Computed values

NbAg2 (space group I4/mmm), at 9 GPa; PBEsol; cell parameter a 2.755 angstrom; c-axis lattice parameter 12.57 angstrom; density ρ 10.74 g/cm³; average nearest-neighbor distance 2.755 angstrom
monoclinic MoCrC2Te2 (space group P2/m); PBEsol; cell parameter a 5.426 angstrom; unit cell dimension b 3.131 angstrom; c-axis lattice parameter 6.093 angstrom; density ρ 7.311 g/cm³; average nearest-neighbor distance 2.155 angstrom; angle β between the conventional lattice vectors a and c 110.4 °
CuTiO2 (space group R-3m); PBEsol; cell parameter a 2.914 angstrom; c-axis lattice parameter 17.88 angstrom; density ρ 5.434 g/cm³; average nearest-neighbor distance 1.900 angstrom; min. O–1NN distance 1.860 angstrom; maximum distance from O to its first-shell neighbors 2.021 angstrom
SnGeO4, ultrathin sheet, uniaxial strain of +1.6% parallel to the shortest primitive vector; PBEsol; cell parameter a 3.080 angstrom; unit cell dimension b 5.237 angstrom; average nearest-neighbor distance 1.965 angstrom; separation of the outermost nuclei along the surface normal 1.976 angstrom; min. Sn–1NN distance 2.076 angstrom; maximum distance from Sn to its first-shell neighbors 2.078 angstrom
trigonal CdCo5O6 (space group P3m1), at 8 GPa; PBE; cell parameter a 3.185 angstrom; c-axis lattice parameter 16.04 angstrom; density ρ 5.926 g/cm³; average nearest-neighbor distance 1.944 angstrom
orthorhombic Co3Al2GeO8 (space group Imm2), [100] axis strained uniaxially by -1.5%; PBEsol; cell parameter a 5.482 angstrom; unit cell dimension b 5.809 angstrom; c-axis lattice parameter 8.361 angstrom; density ρ 5.381 g/cm³; average nearest-neighbor distance 1.865 angstrom; min. Ge–1NN distance 1.822 angstrom
monoclinic Sc4InGaN6 (space group C2/m), -3% isotropic strain within the (001) plane; PBE; cell parameter a 15.94 angstrom; unit cell dimension b 3.113 angstrom; c-axis lattice parameter 5.666 angstrom; density ρ 5.569 g/cm³; average nearest-neighbor distance 2.163 angstrom; min. N–1NN distance 2.124 angstrom
PdNiSi2 (space group Pmn21), -4.5% uniaxial strain along [010]; PBE; cell parameter a 3.516 angstrom; unit cell dimension b 5.191 angstrom; c-axis lattice parameter 5.922 angstrom; density ρ 6.800 g/cm³; average nearest-neighbor distance 2.353 angstrom; min. Ni–1NN distance 2.369 angstrom
rhombohedral Ga4PAs2Sb (space group R3m), +3% isotropic strain within the (0001) plane; PBEsol; cell parameter a 4.167 angstrom; c-axis lattice parameter 39.15 angstrom; density ρ 4.921 g/cm³; average nearest-neighbor distance 2.457 angstrom; min. P–1NN distance 2.350 angstrom; maximum distance from P to its first-shell neighbors 2.496 angstrom
trigonal CaAl2Si2 (space group P-3m1); PBE; cell parameter a 4.158 angstrom; c-axis lattice parameter 7.083 angstrom; density ρ 2.352 g/cm³; average nearest-neighbor distance 2.620 angstrom; min. Si–1NN distance 2.515 angstrom; maximum distance from Si to its first-shell neighbors 2.597 angstrom; vs lab value: a = 4.137, c = 7.131 Å (trigonal CaAl2Si2-type, 298 K, single crystal X-ray diffraction)
orthorhombic WVO4 (space group Pmn2_1), +1.5% isotropic strain within the (010) plane; PBE; cell parameter a 2.881 angstrom; unit cell dimension b 9.396 angstrom; c-axis lattice parameter 4.865 angstrom; density ρ 7.535 g/cm³; average nearest-neighbor distance 1.942 angstrom; min. V–1NN distance 1.915 angstrom
rhombohedral CdZn4S4Se (space group R3m); PBEsol; cell parameter a 3.887 angstrom; c-axis lattice parameter 47.96 angstrom; density ρ 4.615 g/cm³; average nearest-neighbor distance 2.349 angstrom; min. S–1NN distance 2.312 angstrom; maximum distance from S to its first-shell neighbors 2.513 angstrom
fluorite PrO2, at 4 GPa; PBEsol; cell parameter a 5.318 angstrom; density ρ 7.634 g/cm³; average nearest-neighbor distance 2.303 angstrom; vs lab value: PrO2 (fluorite, Fm-3m) at ambient pressure: a = 5.393 Å (powder, diffraction)
orthorhombic Ca2GdIn2P4 (space group Pnnm); PBE+U; cell parameter a 6.456 angstrom; unit cell dimension b 15.89 angstrom; c-axis lattice parameter 4.227 angstrom
wurtzite ZnO (space group P63mc); PBEsol; cell parameter a 3.230 angstrom; c-axis lattice parameter 5.215 angstrom; density ρ 5.737 g/cm³; average nearest-neighbor distance 1.969 angstrom; min. O–1NN distance 1.969 angstrom; maximum distance from O to its first-shell neighbors 1.976 angstrom; vs lab value: a = 3.25, c = 5.21 Å, density = 5.6 g/cm³ (pigment)
Fe2CoPd (space group P4/mmm), -1% biaxial strain in the (001) plane; PBEsol; cell parameter a 2.675 angstrom; c-axis lattice parameter 6.776 angstrom; density ρ 9.490 g/cm³; average nearest-neighbor distance 2.486 angstrom; min. Co–1NN distance 2.429 angstrom; maximum distance from Co to its first-shell neighbors 2.675 angstrom
W4S3Se5 (space group P3m1), -2% biaxial strain in the (0001) plane; PBE+D3(BJ); cell parameter a 3.167 angstrom; c-axis lattice parameter 25.25 angstrom; density ρ 9.288 g/cm³; average nearest-neighbor distance 2.462 angstrom; min. Se–1NN distance 2.517 angstrom; maximum distance from Se to its first-shell neighbors 2.525 angstrom
CuFeC2O6 (space group R-3); PBE; cell parameter a 4.708 angstrom; c-axis lattice parameter 15.34 angstrom; density ρ 4.051 g/cm³; average nearest-neighbor distance 1.465 angstrom
rhombohedral Fe3CdSn (space group R3m), -0.75% isotropic strain within the (0001) plane; PBE; cell parameter a 5.257 angstrom; c-axis lattice parameter 19.98 angstrom; density ρ 8.303 g/cm³; average nearest-neighbor distance 2.574 angstrom; min. Sn–1NN distance 2.644 angstrom; maximum distance from Sn to its first-shell neighbors 3.037 angstrom
orthorhombic SnGe2Se2Te (space group Immm); PBEsol; cell parameter a 4.085 angstrom; unit cell dimension b 5.871 angstrom; c-axis lattice parameter 12.31 angstrom; density ρ 6.181 g/cm³; average nearest-neighbor distance 2.825 angstrom
monoclinic In5AlN4P2 (space group Cm), [100] axis strained uniaxially by +1.2%; PBE; cell parameter a 13.96 angstrom; unit cell dimension b 3.657 angstrom; c-axis lattice parameter 8.828 angstrom; density ρ 5.521 g/cm³; average nearest-neighbor distance 2.174 angstrom; min. Al–1NN distance 1.893 angstrom
orthorhombic ScNbSi2 (space group Pmc2_1), -1.5% isotropic strain within the (001) plane; PBE; cell parameter a 3.674 angstrom; unit cell dimension b 5.106 angstrom; c-axis lattice parameter 6.878 angstrom; density ρ 4.995 g/cm³; average nearest-neighbor distance 2.525 angstrom; min. Si–1NN distance 2.404 angstrom
tetragonal AgCuSn (space group I4/mmm), [110] axis strained uniaxially by +2%; r2SCAN; cell parameter a 4.214 angstrom; c-axis lattice parameter 12.54 angstrom; density ρ 8.659 g/cm³; average nearest-neighbor distance 2.709 angstrom; min. Ag–1NN distance 2.689 angstrom; maximum distance from Ag to its first-shell neighbors 3.019 angstrom
rhombohedral Li8HfO6 (space group R-3), +2% isotropic strain within the (0001) plane; PBE; cell parameter a 5.602 angstrom; c-axis lattice parameter 15.30 angstrom; density ρ 3.953 g/cm³; average nearest-neighbor distance 1.970 angstrom; min. O–1NN distance 1.928 angstrom; maximum distance from O to its first-shell neighbors 2.145 angstrom